BaPt2Al2 [I4/mmm], (101) surface, 8.0 Å film by DFT (PBEsol) => γ_surf 1.15 J m⁻²
BaCrO4 [Pnma] by hybrid DFT (HSE06) => a-axis length 9.076 angstrom, cell length b 5.609 angstrom, unit-cell edge length c 7.356 angstrom; vs observed: a = 9.103, b = 5.526, c = 7.337 Å (diffraction, on the paper's own axes)
AgP₂VS₆, 2D form by r2SCAN+D3(BJ)-ATM (remark: not the ground state) => E_form -0.55 eV/atom
Ca₂WSeO₈ [P2/c, No. 13] by DFT (r2SCAN) => effective mass of electrons 1.07 mₑ
intermetallic RuNi₂Cu [P6̄m2, No. 187] by SevenNet-l3i5 (machine-learned potential) => polycrystalline shear modulus in the Voigt-Reuss-Hill approximation 61.17 GPa, Young's modulus E in the Hill approximation 168.4 GPa, elastic stiffness c11 314.4 GPa, elastic stiffness c12 198.1 GPa, elastic stiffness c13 153.9 GPa, elastic stiffness c33 407.1 GPa
hafnium titanium niobium silicide (Hf₂TiNbSi₈) [C222, No. 21], point defect Ta_Hf, 1 in 8 by DFT (r2SCAN) => a-axis length 4.912 angstrom, cell length b 8.429 angstrom, unit-cell edge length c 8.702 angstrom, mean distance between the dopant and its 10 nearest neighbours 2.720 angstrom, relative change in volume per atom -0.734 %
Sn₃Ge₅Se₅Te₃ [Cm, No. 8], point defect V_Se⁰ (site 1 of 4), 32-atom cell by r2SCAN+rVV10 => average displacement of first-nearest-neighbor atoms away from the defect site -0.143 angstrom, maximum atomic displacement in the host lattice 0.807 angstrom
intermetallic InAl₈ [I4/mmm, No. 139], point defect In_Al⁰ (next to 11 Al and 1 In), 27-atom cell by HSEsol+SOC (remark: doubtful) => DOS within ~0.4 eV of EF 0.390 states/eV per atom
tetragonal ZrO₂, point defect Ca_Zr, 1 in 16 by hybrid DFT (HSE06) (remark: doubtful: it includes the strain energy of another functional's geometry) => substitutional energy 8.82 eV
magnesium lead fluoride (Mg₂PbF₆) [P3̄1m, No. 162], point defect V_Mg⁰, 27-atom cell by DFT (r2SCAN) => theoretical maximum gap around the Fermi energy 5.825 eV, theoretical energy of the lowest unoccupied state relative to the highest occupied state 0.000 eV
zirconium nitride (Zr₄N) [Pm3̄m, No. 221] by vdW-DF3-opt2 => DOS within ~0.4 eV of EF 0.854 states/eV per atom
MgMnSe2 [P-4m2] by DFT (r2SCAN) => atomic volume 26.0 Å3/atom
lanthanum platinum aluminum silicide (LaPtAlSi₂) [I4mm, No. 107], point defect Al_La⁰, 45-atom cell, from the pure elements by SevenNet-l3i5 (machine-learned potential) => ΔEf 3.49 eV
HfTiMoPd [P4mm], (110) surface, 9.1 Å film by DFT (r2SCAN) => γ_surf 2.16 J m⁻²
BiSO₃F(001) surface [P2₁/m, No. 11], 12.9 Å film by hybrid DFT (HSE06) => electron affinity (EA) 3.22 eV
intermetallic Co₂Al₃ [I4/mmm, No. 139] by PET-OMat-S (machine-learned potential) => lowest q = 0 optical phonon frequency ν_opt (minus sign if imaginary) 168.5 cm-1
InAl2As2Sb [I-4m2], (100) surface, 8.5 Å film by hybrid DFT (HSE06) => theoretical direct band gap 1.811 eV
cadmium zinc sulfide (Cd₂Zn₃S₅) [Cm, No. 8] by hybrid DFT (HSE06) => theoretical maximum gap around the Fermi energy 2.673 eV, theoretical energy of the lowest unoccupied state relative to the highest occupied state 2.673 eV
potassium lithium copper chloride (KLiCu₂Cl₄) [I222, No. 23], (001) surface plane, 12.0 Å film by HISS => theoretical direct band gap 4.599 eV
intermetallic Ru₄CuAl₅, (110)-oriented film, about 9 Å thick ({310} on the underlying cubic axes) by DFT (PBEsol) => WF 4.40 eV
AuAl [P-31m], Sn substituting for Al, 1 in 18 by DFT (PBEsol) => DOS within ~0.4 eV of EF 0.207 states/eV per atom
intermetallic Mg₃Pd(112̄0) surface [P6₃/mmc, No. 194], 11.5 Å film by SCAN+rVV10 (remark: doubtful: it includes the strain energy of another functional's geometry) => γ_surf 1.09 J m⁻²
terbium copper antimonide (TbCuSb₂) [P4/nmm, No. 129], (100) surface plane, 8.6 Å film by DFT (PBEsol) => WF 4.04 eV
calcium zirconium tantalum nitride (Ca₄Zr₃TaN₈) [R3̄m, No. 166] by BEEF-vdW => DOS within ~0.4 eV of EF 0.136 states/eV per atom